{"formula": "rhombohedral lanthanum dibromide (LaBr2)", "sg": "R3m", "case": "+2.4% (0001) biaxial strain", "xc": "rVV10", "remark": "doubtful: the average over energy may be far from the value at the Fermi level itself, and can even change the other way", "density of states within about 0.2 eV of the Fermi energy [states/eV per atom]": 1.565}
{"formula": "tetragonal ordered ZnSn0.5Si0.5N2", "sg": "I-4", "case": "+1% (001) biaxial strain", "xc": "MACE-MPA-0 (machine-learned potential)", "strain energy E_s [meV atom⁻¹]": 1.391, "direction-averaged in-plane stress σ_ip (positive for tension) [GPa]": 1.795}
{"formula": "monoclinic calcium diphosphate (Ca2P2O7)", "sg": "C2/m", "xc": "r2SCAN+rVV10", "average volume per atom [A^3/atom]": 12.9, "experiment": "Ca2P2O7 (P41): volume 12.27 Å³/atom (diffraction)"}
{"formula": "orthorhombic Ba2Zn2GePb", "sg": "Amm2", "xc": "SG4", "average volume per atom [A^3/atom]": 29.3}
{"formula": "trigonal ordered TiS0.25Te1.75", "sg": "P3m1", "xc": "HSE", "remark": "doubtful: it includes the strain energy of another functional's geometry", "ΔE_f [eV per atom]": -0.79}
{"formula": "rhombohedral ordered Sc0.5In0.5N", "sg": "R-3m", "case": "-0.75% (0001) biaxial strain", "xc": "GGA-PBEsol", "relative change in the (0001) interplanar spacing [%]": 0.402}
{"formula": "orthorhombic LaSc2InN4", "sg": "Pmmm", "xc": "r²SCAN", "ΔE_f [eV per atom]": -1.27}
{"formula": "double perovskite NaLa2TaO6", "xc": "LDA", "computed band-gap energy [eV]": 3.94}
{"formula": "m-gallium(II) telluride", "xc": "r2SCAN+D3(BJ)", "average volume per atom [A^3/atom]": 30.5, "experiment": "volume 29.94 Å³/atom (diffraction)"}
{"formula": "trigonal Ga2NAs", "sg": "P3m1", "xc": "rMS-RPBEl", "density of states within about 0.2 eV of the Fermi energy [states/eV per atom]": 0.139}
{"formula": "tetragonal Rb2MgI2Cl2", "sg": "I4/mmm", "xc": "r²SCAN", "average volume per atom [A^3/atom]": 39.8}
{"formula": "InAsS4", "sg": "I-4", "xc": "TM", "remark": "doubtful", "reciprocal of the direction-averaged inverse hole effective mass [m₀]": 0.905}
{"formula": "trigonal zinc telluride (ZnTe)", "sg": "P-3m1", "xc": "r2SCAN+D3(BJ)", "calculated density [g/cm3]": 5.698, "mean distance to the closest neighbouring atom [angstrom]": 2.642, "a-axis length [angstrom]": 4.267, "mean Zn-site bond distance (CN = 7) [angstrom]": 2.843, "experiment": "ZnTe (cubic, F-43m): density 5.51 g/cm³ (298 K)"}
{"formula": "tetragonal BeAuVO4", "sg": "I-4", "case": "at the lattice parameters of BeAgVO4", "xc": "HSE", "computed band-gap energy [eV]": 2.37}
{"formula": "ScAlSi", "sg": "I4/mmm", "case": "on the lattice of ScAlGe", "xc": "r²SCAN", "electrical resistivity at 300 K [μΩ cm]": 23.5}
{"formula": "tetragonal vanadium diantimonide (VSb2)", "sg": "I4/mcm", "xc": "HSE", "computed band-gap energy [eV]": 0.00}
{"formula": "NaLi2O9", "sg": "Imm2", "xc": "LDA", "density of states within about 0.4 eV of the Fermi energy [states/eV per atom]": 0.229}
{"formula": "monoclinic KTl2TaO4", "sg": "Cm", "case": "-0.5% (001) biaxial strain", "xc": "SevenNet-0 (machine-learned potential)", "average volume per atom [A^3/atom]": 22.1}
{"formula": "orthorhombic Ca3ZnO4", "sg": "Cmmm", "case": "-2.4% strain applied along the [001] axis", "xc": "HSE06+BSE", "RI at 589 nm (incl. excitons)": 2.095}
{"formula": "AgAuInAlS2Se2", "sg": "C2", "xc": "LAK", "conduction-band effective mass [m₀]": 0.22}
{"formula": "triclinic Mg4Cd2TeSe5", "sg": "P1", "case": "+2% strain applied along the [001] axis", "xc": "GGA-PBEsol", "longest Mg bond length in the first coordination shell [angstrom]": 2.767, "strain averaged over the two transverse directions [%]": -0.704}
{"formula": "monoclinic Li2LaYSe4", "sg": "P2/m", "xc": "DD-PBE0", "computed minimum direct band gap [eV]": 2.623}
{"formula": "rhombohedral WNbS2Se2", "sg": "R3m", "xc": "rVV10", "computed band-gap energy [eV]": 0.00}
{"formula": "tetragonal ordered Sn0.2Si0.8C", "sg": "I-4", "xc": "mBJ", "reciprocal of the direction-averaged inverse hole effective mass [m₀]": 0.518}
{"formula": "trigonal ordered PtSe1.5Te0.5", "sg": "P3m1", "case": "external pressure of 0.5 GPa", "xc": "r2SCAN+D3(BJ)", "volumetric strain [%]": -1.428}
{"formula": "hexagonal ordered In1.5Al0.5O3", "sg": "P-6m2", "case": "+1.6% strain applied along the [11-20] axis", "xc": "DD-r2SCANH", "computed minimum direct band gap [eV]": 4.034}
{"formula": "trigonal ordered TaSnS3.5Se0.5", "sg": "P3m1", "case": "-1.5% strain applied along the [11-20] axis", "xc": "rVV10", "remark": "without LO-TO splitting", "maximum zone-center phonon frequency (no LO-TO splitting) [cm^-1]": 359}
{"formula": "C15 TiCo2", "sg": "Fd-3m", "xc": "r²SCAN", "remark": "without LO-TO splitting", "maximum zone-center phonon frequency (no LO-TO splitting) [cm^-1]": 383}
{"formula": "C15 NbCo2", "sg": "Fd-3m", "case": "+1% strain applied along the [111] axis", "xc": "HSE", "computed band-gap energy [eV]": 0.00, "experiment": "unstrained NbCo2 (MgCu2 type, Fd-3m): band gap 0 eV (a metal, no gap)"}
{"formula": "tetragonal Ti2Cd", "sg": "I4/mmm", "case": "at the lattice parameters of Ti2Zn", "xc": "HSE", "computed band-gap energy [eV]": 0.00}
{"formula": "Cd2STe", "sg": "Pmn21", "xc": "HSE", "lowest zone-center optical phonon frequency (negative if imaginary) [cm^-1]": 35.62}
{"formula": "hexagonal ordered Si0.5Sn0.5", "sg": "P-6m2", "xc": "GFN1-xTB (tight binding)", "lowest zone-center optical phonon frequency (negative if imaginary) [cm^-1]": 41.30}